- InTl2N3O6 (C2): rSCAN hole effective mass (harmonic mean over directions) 1.620 m₀
- AgZr2Sc6(10-10) surface (P-62m), 7.3 Å thick film: WC workfunction 2.86 eV
- Y3RhNi (P21/m), (010) surface, 3.9 Å film: HSE average DOS within approximately ±0.2 eV of the Fermi level 0.527 states/eV per atom
- Mo2Nb2TaSi10(001) surface (Fmmm), 11.4 Å thick film: MACE-MPA-0 (machine-learned potential) E_surf 1.79 J/m^2
- In4Rh2IrBa(10-10) surface (R-3m), 6.5 Å thick film: PET-OMat-S (machine-learned potential) E_surf 0.96 J/m^2
- AlYLaMg(110) surface (F-43m), 10.6 Å thick film: r²SCAN E_surf 1.02 J/m^2
- Sr2Sn3O8 (C2/m), (110) surface, 5.6 Å film: r²SCAN E_surf 1.09 J/m^2
- GaZnMn2(110) surface (Fm-3m), 8.3 Å thick film: r²SCAN workfunction 4.30 eV
- Ca2AsI (R-3m), (11-20) surface, 8.7 Å film: HSE ionisation energy 4.25 eV
- NiSe (P63/m): MACE-MPA-0 (machine-learned potential) volume 21.1 Å3/atom [observed: NiSe (P63/mmc): volume 15.51 Å³/atom (diffraction)]
- MgZn6O7 (Cm): HSE computed largest energy gap near the Fermi level 2.674 eV, computed occupied-unoccupied gap 2.674 eV
- Co11Ir3 (P-6m2), Au-on-Co substitution (site 5 of 6), 9.09% Au doping: GGA-PBEsol lattice parameter a 2.604 Å, c 28.48 Å, average distance from the impurity site to the 12 nearest atoms 2.676 Å, relative change in mean atomic volume 4.427 %